Calculated properties

Compound; Space group; Method; Modulus of rigidity (G) [GPa]; Young modulus [GPa]; Poisson's ratio σ; Density [g/cm³]; Bulk modulus −V(∂P/∂V) [GPa]; Universal anisotropy factor AU; measured
Pd₂Cu₃Zn₃; Pmmm; r2SCAN; 51.7; 139; 0.35; 9.56; 153; 1.3; -
Ta₃V₃Ir₂; R32; r2SCAN; 130; 334; 0.28; 14.7; 255; 0.33; -
Fr₆SnCl₈; R-3; r2SCAN+rVV10; 4.9; 13.4; 0.37; 4.88; 17.0; 5.5; -
CaIrSi₃; I4mm; r2SCAN; 47.3; 125; 0.32; 6.08; 117; 0.26; -
Ba2Pt6SiP; R-3m; r2SCAN; 37.3; 102; 0.37; 12.2; 131; 0.31; -
Pd20Te7; R-3; r2SCAN; 23.1; 65.2; 0.41; 10.8; 124; 0.23; -
Sc₇Sn₃N₂; I4/mmm; r2SCAN; 55.9; 141; 0.26; 5.02; 97.3; 0.69; -
Zr₂InC MAX phase; -; r2SCAN; 88.9; 216; 0.22; 6.98; 126; 0.06; density = 7.1 g/cm³, bulk modulus = 127 GPa (211 MAX phase, hexagonal, powder, high-pressure XRD in DAC)
Mg2MnAsO6; P1; r2SCAN+U; 100; 253; 0.26; 4.65; 175; 0.19; -
Ba₂NiIrIn₄; Amm2; r2SCAN; 26.2; 66.6; 0.27; 7.84; 44.1; 0.99; -
La₂FeZn₂Ge₄; I4/mmm; r2SCAN; 42.4; 108; 0.27; 7.00; 78.4; 0.08; -
Zr₂NbC₃; Pnma; r2SCAN; 192; 461; 0.20; 6.95; 257; 0.03; -
Sr4Pd5Zn3; P-6m2; r2SCAN; 22.1; 58.7; 0.33; 6.26; 51.9; 0.38; -
V₂Co₃Ru; Cmmm; r2SCAN; 113; 286; 0.27; 8.85; 207; 0.91; -
Cu2ZnSiTe2S2; Fmm2; r2SCAN; 30.7; 79.8; 0.30; 5.09; 66.5; 0.79; -
CaMgAu₄Zn₂; R-3m; r2SCAN; 22.2; 60.4; 0.36; 10.9; 63.9; 3.5; -
TaNi₆Al; P4/mmm; r2SCAN; 114; 292; 0.28; 10.1; 222; 0.58; -
Zr₂Se₃S; Pmn2₁; r2SCAN+rVV10; 20.3; 50.6; 0.25; 4.93; 27.1; 6.2; -
ZrTi2Te4; C2/m; r2SCAN+rVV10; 37.8; 92.3; 0.22; 6.43; 55.0; 0.38; -
ZrCoSi; P4/nmm; r2SCAN; 105; 256; 0.21; 6.60; 149; 0.48; -
La₆In₂CN; Fm-3m; r2SCAN; 43.6; 107; 0.22; 6.42; 64.2; 0.03; -
Cd₂TeS; P3m1; r2SCAN+rVV10; 13.9; 38.1; 0.37; 5.39; 49.8; 0.43; -
ZrTaGe₂Sb₂; P4mm; r2SCAN; 82.3; 201; 0.22; 9.12; 120; 0.16; -
MgIr₄Al₃; P4/mmm; r2SCAN; 137; 343; 0.25; 13.3; 229; 0.00; -
Y₅RuCu₄; P4/mmm; r2SCAN; 38.8; 101; 0.29; 6.46; 81.2; 0.05; -
Tb₂CdGe₂; P4/mbm; r2SCAN; 52.6; 130; 0.23; 8.53; 81.3; 0.77; -
TmCuIn; P-62m; r2SCAN; 47.0; 120; 0.27; 9.57; 88.0; 2.0; -
Gd(IO₃)₃; P2₁/c; r2SCAN; 19.9; 50.0; 0.26; 5.56; 33.1; 0.80; density = 5.7 g/cm³ (single crystal)
Y2Cu5Zn5; Pmmm; r2SCAN; 50.6; 131; 0.30; 7.36; 107; 0.03; -
ZrAgInAl; Pmmm; r2SCAN; 56.7; 144; 0.27; 7.36; 105; 0.21; -
Na₃MoO₃N; Pmn2₁; r2SCAN; 16.8; 44.8; 0.34; 3.00; 43.3; 0.43; -
Zr₄Cu₃As₈; P-4m2; r2SCAN; 57.1; 147; 0.29; 7.22; 116; 0.17; -